When rhombohedral Ta₇NbC₈ (space group R-3m, No. 166) is calculated with PET-OMat-S (machine-learned potential), the shear modulus (VRH average) is 174.8 GPa, the aggregate Young's modulus Y (VRH) is 442.5 GPa, the C11 is 535.4 GPa, the C12 is 184.8 GPa, the C13 is 223.7 GPa and the C33 is 495.3 GPa.
When an atomically thin sheet of trigonal Zr₃SSe₅ (space group P31m, No. 157) (thickness of 2 layers) is calculated with r2SCAN+D3(BJ), the ionization energy is 6.1 eV.
When orthorhombic CaPd₂GeP (space group Fmm2, No. 42) is calculated with GGA-PBEsol, the D(E) averaged from about 0.4 eV below to about 0.4 eV above EF is 0.460 states/eV per atom.
When Ni_Pd⁰ (next to 4 Ni and 8 Pd) in tetragonal Pd₃Ni (space group P4/mmm, No. 123) (simulation box of 32 atoms) is calculated with r2SCAN+rVV10, the D(E) averaged from about 0.4 eV below to about 0.4 eV above EF is 0.953 states/eV per atom, the spin polarization ratio near the Fermi energy is -46.10 %, the cell spin magnetic moment is 15.02 μ_B and the largest atomic spin magnetic moment is 1.103 μ_B.
When Pb substituting for Al (4-fold site) in Ca2Al2O5 (space group Fmmm) (1 in 8) is calculated with r²SCAN, the computed widest band gap in the vicinity of the Fermi level is 3.123 eV and the computed occupied-unoccupied gap is 0.675 eV.
When Al_Si (next to 2 Ge and 8 W) in monoclinic W₁₀GeSi₅ (space group C2, No. 5) (on 1 of 10 sublattice sites) is calculated with HSE, the substitutional energy is 0.1 eV.
We ran N12 on trigonal HgZn₃Se₄ (space group P3m1, No. 156) (remark: doubtful: the gap is so narrow that the bands may be inverted) and found that its reciprocal of the direction-averaged inverse hole effective mass is 0.151 mₑ.
We ran GAM on tetragonal Co₃Si (space group I4/mcm, No. 140) and found that its D(E) averaged from about 0.4 eV below to about 0.4 eV above EF is 1.131 states/eV per atom, its spin polarization ratio near the Fermi energy is -68.33 % and its largest atomic spin magnetic moment is 1.143 μ_B.
We ran GGA-PBEsol on the (0 0 1) facet of monoclinic Ti₂Ta₂C₃ (space group C2/m, No. 12) (t_film = 5.2 Å) and found that its WF is 3.4 eV.
We ran r²SCAN on Ga_Zn (next to 1 Ni and 2 Zn) in orthorhombic La₂NiZn₃ (space group Pmm2, No. 25) (on 1 of 12 sublattice sites) and found that its D(E) averaged from about 0.4 eV below to about 0.4 eV above EF is 0.811 states/eV per atom.
When Fe_Ni (4-fold site) in orthorhombic Y₂Ni₃MnGe₄ (space group C222, No. 21) (on 1 of 9 sublattice sites) is calculated with GGA-PBEsol (remark: not the ground state), the D(E) averaged from about 0.4 eV below to about 0.4 eV above EF is 0.547 states/eV per atom, the spin polarization ratio near the Fermi energy is -7.01 %, the cell spin magnetic moment is 6.992 μ_B and the largest atomic spin magnetic moment is 2.305 μ_B.
When the (11-20) facet of hexagonal Sc₄InGaN₂ (space group P-6m2, No. 187) (t_film = 6.4 Å) is calculated with GGA-PBEsol, the γ_surf is 1.6 J/m².
Measurements on undoped AgAlO2 (3-layer polytype, R-3m) find a band gap of 3.2 eV (powder, diffuse reflectance). We ran AM05 on Y_Ag in delafossite silver aluminate (space group R-3m, No. 166) (dopant: Y, 14.3%) and found that its computed widest band gap in the vicinity of the Fermi level is 1.350 eV and its computed occupied-unoccupied gap is 0.000 eV.
When the (0 1 0) facet of monoclinic ScZr₂Au₆ (space group C2/m, No. 12) (t_film = 23.0 Å) is calculated with r2SCAN+SOC (remark: doubtful: it includes the strain energy of another functional's geometry), the γ_surf is 1.0 J/m².
When V_S⁰ in rhombohedral CsScS₂ (space group R-3m, No. 166) (28-atom simulation cell, with respect to the elemental phases) is calculated with GGA-PBEsol, the defect formation enthalpy ΔHf is 4.1 eV.
We ran HISS on the (11-20) facet of hexagonal Co₃NiCu₂ (space group P-6m2, No. 187) (t_film = 7.4 Å) and found that its WF is 4.3 eV.